First-principles data

With PBE, we obtain for rock-salt hafnium(IV) carbide in Fm-3m (remark: without LO-TO splitting) a highest-frequency Γ mode without LO–TO splitting of 433 cm^-1.
With LDA, we obtain for trigonal InAlAsSb in P3m1 ((10-10) in-plane biaxial strain of -0.75%) (remark: without LO-TO splitting) a highest-frequency Γ mode without LO–TO splitting of 350 cm^-1.
With SevenNet-0 (machine-learned potential), we obtain for rhombohedral LiY3Pd2Zn2 in R-3m (remark: without LO-TO splitting) a highest-frequency Γ mode without LO–TO splitting of 328 cm^-1.
With GFN1-xTB (tight binding), we obtain for hexagonal WMoS2Se2 in P-6m2 (remark: doubtful: it relaxed to a cell whose proportions differ from the given one's by over 8%; without LO-TO splitting) a highest-frequency Γ mode without LO–TO splitting of 436 cm^-1.
Calculations on high quartz (silicon(IV) oxide) ((0001) in-plane biaxial strain of +3%) with non-SCC DFTB (tight binding) (remark: without LO-TO splitting) yield a highest-frequency Γ mode without LO–TO splitting of 1182 cm^-1. Measurements on unstrained SiO2 (P42/mnm) find a highest zone-centre phonon of 966.2 cm⁻¹ (Raman).
Calculations on a 2D sheet of plumbous bromide with LDA (remark: without LO-TO splitting) yield a highest-frequency Γ mode without LO–TO splitting of 149 cm^-1.
Calculations on cubic scandium(II) hydride in Fm-3m (with the lattice vectors of LuH2) with SevenNet-l3i5 (machine-learned potential) (remark: without LO-TO splitting) yield a highest-frequency Γ mode without LO–TO splitting of 1124 cm^-1.
Calculations on tetragonal HfZr3O8 in P-42m with PBEsol (remark: without LO-TO splitting) yield a highest-frequency Γ mode without LO–TO splitting of 707 cm^-1.
Calculations on cubic BaSrZrTiO6 in F-43m with MACE-MPA-0 (machine-learned potential) (remark: without LO-TO splitting) yield a highest-frequency Γ mode without LO–TO splitting of 773 cm^-1.
Calculations on YAg3C in Pm-3m (on the lattice of ScAg3C) with MACE-MPA-0 (machine-learned potential) (remark: without LO-TO splitting) yield a highest-frequency Γ mode without LO–TO splitting of 375 cm^-1.
Calculations on a 2D sheet of BiSbSe2Te (under an in-plane biaxial strain of +2%) with PBE (remark: without LO-TO splitting) yield a highest-frequency Γ mode without LO–TO splitting of 170 cm^-1.
Calculations on Ruddlesden-Popper Sr2TiO4 in I4/mmm (+1.5% biaxial strain in the (100) plane, other dimensions held) with PET-MAD-S 1.6+D3(BJ) (machine-learned potential) (remark: without LO-TO splitting) yield a highest-frequency Γ mode without LO–TO splitting of 548 cm^-1. As measured, unstrained Sr2TiO4 (I4/mmm) has a highest zone-centre phonon of 578 cm⁻¹ (powder, Raman).
Calculations on Pb2ZnSeTe2 in P-3m1 with PET-OMat-S (machine-learned potential) (remark: without LO-TO splitting) yield a highest-frequency Γ mode without LO–TO splitting of 144 cm^-1.
With PBE+D3, we obtain for trigonal InGaP2 in P3m1 (remark: without LO-TO splitting) a highest-frequency Γ mode without LO–TO splitting of 351 cm^-1. Experiment gives InGaP2 (alloy, F-43m) a highest zone-centre phonon of 372 cm⁻¹ (infrared transmission).
Calculations on hexagonal SnSiC2 in P63mc ((0001) in-plane biaxial strain of -2.4%) with r²SCAN (remark: without LO-TO splitting) yield a highest-frequency Γ mode without LO–TO splitting of 922 cm^-1.
Calculations on tetragonal HgZnSTe in P-4m2 with PBE+D3(BJ) (remark: without LO-TO splitting) yield a highest-frequency Γ mode without LO–TO splitting of 261 cm^-1.
With PBEsol, we obtain for orthorhombic NbW in Cmmm (with the lattice vectors of VW) (remark: without LO-TO splitting) a highest-frequency Γ mode without LO–TO splitting of 313 cm^-1.
With rigid-ion Morse (force field), we obtain for cubic Ca2TiSnO6 in Fm-3m (remark: without LO-TO splitting) a highest-frequency Γ mode without LO–TO splitting of 946 cm^-1.
With PBEsol, we obtain for MgGeN2 in P3m1 (+0.5% biaxial strain in the (0001) plane) (remark: without LO-TO splitting) a highest-frequency Γ mode without LO–TO splitting of 811 cm^-1.
With PBEsol, we obtain for tetragonal WMoO6 in P4mm (remark: without LO-TO splitting) a highest-frequency Γ mode without LO–TO splitting of 1009 cm^-1.
With PET-OMAD-S (machine-learned potential), we obtain for rock-salt yttrium monoarsenide (remark: without LO-TO splitting) a highest-frequency Γ mode without LO–TO splitting of 182 cm^-1.
Calculations on trigonal Cd2ZnSeTe2 in P3m1 with PET-OMAD-S (machine-learned potential) (remark: without LO-TO splitting) yield a highest-frequency Γ mode without LO–TO splitting of 189 cm^-1.
With r²SCAN+D3(BJ)-ATM, we obtain for wurtzite aluminum monophosphide (remark: without LO-TO splitting) a highest-frequency Γ mode without LO–TO splitting of 444 cm^-1.
Calculations on YAl2Si2 in P-3m1 (at 6 GPa) with SevenNet-0 (machine-learned potential) (remark: without LO-TO splitting) yield a highest-frequency Γ mode without LO–TO splitting of 377 cm^-1.